1. Mg3Zn5O8 (space group Pm), +1% uniaxial strain along [001]: rigid-ion Morse (force field) cell volume per atom 11.8 Å³ per atom
2. Sr2YSbO6 (space group Fm-3m): GGA-PBEsol cell volume per atom 14.3 Å³ per atom
3. BiSbTe3 (space group R3m), R3m ordered phase, 50% dissimilar pairs: PET-OMat-S+D3(BJ) (machine-learned potential) cell volume per atom 32.9 Å³ per atom
4. BaPb3 (space group R-3m), under uniaxial strain of -1% in the [0001] direction: PET-MAD-S 1.6 (machine-learned potential) cell volume per atom 34.2 Å³ per atom
5. half-Heusler MgAuSn: MACE-MPA-0 (machine-learned potential) cell volume per atom 23.0 Å³ per atom [lab value: volume 21.95 Å³/atom (diffraction)]
6. Ga2AlAs3 (space group I-4m2), under uniaxial strain of +3% in the [110] direction: SevenNet-l3i5+D3(BJ) (machine-learned potential) cell volume per atom 23.1 Å³ per atom
7. IrCuAl6 (space group P-6m2): PET-MAD-S 1.6 (machine-learned potential) cell volume per atom 15.3 Å³ per atom
8. Li2GaAlO4 (space group C2/m): GGA-PBEsol cell volume per atom 8.5 Å³ per atom
9. Hf2WN3 (space group Immm), pressure: 12 GPa: revPBE cell volume per atom 11.0 Å³ per atom
10. RbCuMnS2 (space group I-4m2), -4.5% biaxial strain parallel to (001): GGA-PBE cell volume per atom 20.9 Å³ per atom
11. HfZrSn2S8 (space group P3m1), -0.8% biaxial strain parallel to (0001): LDA cell volume per atom 21.2 Å³ per atom
12. Li2AgSn2 (space group I4_1/amd): GGA-PBE cell volume per atom 21.9 Å³ per atom
13. hexagonal close-packed lanthanum metal: BLYP cell volume per atom 40.6 Å³ per atom [lab value: La (Fm-3m): volume 37.30 Å³/atom (diffraction)]
14. cadmium gallium sulfide (CdGa2S4) (space group Cccm): PET-OMat-S (machine-learned potential) cell volume per atom 21.9 Å³ per atom [lab value: CdGa2S4 (I-4): volume 22.37 Å³/atom (diffraction)]
15. tantalum(III) nitride (TaN) (space group I4_1md), -0.5% biaxial strain parallel to (110): GGA-PBE cell volume per atom 10.8 Å³ per atom [lab value: unstrained TaN (P6/mmm): volume 11.31 Å³/atom (diffraction)]
16. GeSiO4 (space group C2), under uniaxial strain of -4.5% in the [001] direction: rigid-ion Morse (force field) cell volume per atom 16.6 Å³ per atom
17. Be2Zn2STe3 (space group Cm), +3% biaxial strain parallel to (001): GGA-PBEsol cell volume per atom 23.4 Å³ per atom
18. KAlSTe (space group Pmm2): PET-OMat-S (machine-learned potential) cell volume per atom 32.9 Å³ per atom
19. TaNb2C3 (space group Immm), +0.5% biaxial strain parallel to (001): GGA-PBE cell volume per atom 11.3 Å³ per atom
20. GeSi2O6 (space group C2), under uniaxial strain of +2.4% in the [100] direction: rigid-ion Morse (force field) cell volume per atom 13.9 Å³ per atom
21. ReSTe (space group F-43m): MACE-MPA-0 (machine-learned potential) cell volume per atom 21.9 Å³ per atom [lab value: volume 21.19 Å³/atom (diffraction)]
22. w-boron nitride, under uniaxial strain of -3% in the [11-20] direction: PBE+D3 cell volume per atom 5.8 Å³ per atom [lab value: unstrained BN (F-43m): volume 5.91 Å³/atom (diffraction)]
23. Ni3Cu (space group I4/mmm): GGA-PBE cell volume per atom 11.1 Å³ per atom
24. Ba2Bi (space group I4/mmm): PBE+D4 cell volume per atom 44.8 Å³ per atom
25. lead metastannate (PbSnO3) (space group R32): GGA-PBE cell volume per atom 15.4 Å³ per atom [lab value: PbSnO3 (Fd-3m): volume 15.39 Å³/atom (diffraction)]
26. A15 Mo3Ga (space group Pm-3n), -1.2% biaxial strain parallel to (110): GGA-PBEsol cell volume per atom 14.6 Å³ per atom [lab value: unstrained Mo3Ga (Pm-3n): volume 15.05 Å³/atom (35 K, diffraction)]
27. Ba2SrTi3O9 (space group Pmm2), under uniaxial strain of +1% in the [100] direction: SevenNet-l3i5+D3(BJ) (machine-learned potential) cell volume per atom 12.8 Å³ per atom
28. HfTaPd2Si4 (space group Pm), -1% biaxial strain in the (100) plane: r²SCAN cell volume per atom 15.7 Å³ per atom
29. L12 Fe3Pd (space group Pm-3m): EAM (force field) cell volume per atom 12.7 Å³ per atom [lab value: volume 13.91 Å³/atom (diffraction)]
30. rock-salt gallium(III) antimonide: GGA-PBEsol cell volume per atom 23.1 Å³ per atom
31. ZrPtS4 (space group P2/m), +1% uniaxial strain along [001]: MACE-MPA-0+D3(BJ) (machine-learned potential) cell volume per atom 20.4 Å³ per atom
32. NaLiIn2Se4 (space group C222_1): PET-OMat-S (machine-learned potential) cell volume per atom 30.8 Å³ per atom